Simulation summary

In<sub>6</sub>ScS<sub>8</sub> (Fm-3m) by r2SCAN -> heat of formation -0.85 eV atom⁻¹
OsNiZr<sub>2</sub>Sb<sub>2</sub> (P-4m2) by r2SCAN -> heat of formation -0.75 eV atom⁻¹
GaZnON (Pmn2<sub>1</sub>), non-spin-polarized by r2SCAN -> heat of formation -1.14 eV atom⁻¹
arsenopyrite-type RhP2 (P21/c) by r2SCAN -> heat of formation -0.74 eV atom⁻¹
InPtLi<sub>2</sub> (F-43m) by PBEsol -> heat of formation -0.56 eV atom⁻¹
HgGeS (Cmc21) by r2SCAN+rVV10 -> heat of formation -0.13 eV atom⁻¹
CuB3SeS3 (C2/m) by r2SCAN -> heat of formation -0.35 eV atom⁻¹
MoSi2-type Al<sub>2</sub>Fe by r2SCAN -> heat of formation -0.26 eV atom⁻¹ [measured: Al2Fe (P-1): formation enthalpy -81.59 kJ/mol (298 K)]
MnMgB<sub>2</sub>O<sub>5</sub> (P-1) by r2SCAN+U -> heat of formation -2.68 eV atom⁻¹
Cu<sub>5</sub>Li<sub>2</sub>S<sub>5</sub> (R-3m) by r2SCAN -> heat of formation -0.58 eV atom⁻¹
Cd<sub>2</sub>Hg (I4/mmm) by r2SCAN+rVV10 -> heat of formation -0.01 eV atom⁻¹
AuKO<sub>2</sub> (Cmce) by r2SCAN -> heat of formation -0.92 eV atom⁻¹
PtSe (P4<sub>2</sub>/mbc) by HSE06 -> heat of formation -0.48 eV atom⁻¹
BSe (R3m) by HSE06+D3 -> heat of formation -0.23 eV atom⁻¹
Os<sub>4</sub>Te<sub>3</sub>Se<sub>2</sub>S<sub>3</sub> (R3) by r2SCAN+rVV10 -> heat of formation -0.26 eV atom⁻¹
Sc<sub>7</sub>B<sub>8</sub>O<sub>3</sub> (P-6m2) by r2SCAN -> heat of formation -1.69 eV atom⁻¹
V<sub>3</sub>Ti<sub>2</sub>C<sub>5</sub> (R-3m) by r2SCAN -> heat of formation -0.71 eV atom⁻¹
Te<sub>8</sub>S (C2) by r2SCAN -> heat of formation 0.01 eV atom⁻¹
HgBi<sub>2</sub>Se<sub>2</sub>S<sub>2</sub> (R-3m) by r2SCAN+D4 -> heat of formation -0.35 eV atom⁻¹
NaAlGe2Si (P3m1) by r2SCAN+rVV10 -> heat of formation -0.01 eV atom⁻¹
Mn<sub>2</sub>Ni<sub>3</sub>Mg<sub>8</sub>O<sub>13</sub> (P1) by r2SCAN+U -> heat of formation -2.46 eV atom⁻¹
Mo(PO4)N (P4/n) by r2SCAN+rVV10 -> heat of formation -1.86 eV atom⁻¹
NiKO<sub>2</sub> (C2/m) by r2SCAN+U -> heat of formation -1.25 eV atom⁻¹
ZrO (C2/m) by r2SCAN -> heat of formation -2.70 eV atom⁻¹
Ag<sub>4</sub>Cl (Cmcm) by rev-vdW-DF2 -> heat of formation -0.16 eV atom⁻¹
VCuO<sub>2</sub> (C2/m) by r2SCAN+U -> heat of formation -1.81 eV atom⁻¹
Cu<sub>2</sub>DyP<sub>2</sub> (P-3m1) by r2SCAN -> heat of formation -0.85 eV atom⁻¹
WO<sub>2</sub> (I4/m) by HSE06 -> heat of formation -1.69 eV atom⁻¹ [measured: WO2 (P21/c): formation enthalpy -2.038 eV/atom]
CuTeCl<sub>5</sub> (P-1) by r2SCAN+U+rVV10 -> heat of formation -0.70 eV atom⁻¹
Zn9Ga4Te11 (Pmm2) by r2SCAN+rVV10 -> heat of formation -0.45 eV atom⁻¹
Tc<sub>3</sub>N (P-6m2) by r2SCAN -> heat of formation -0.07 eV atom⁻¹
infinite-layer CuSrO<sub>2</sub> by r2SCAN+U -> heat of formation -1.98 eV atom⁻¹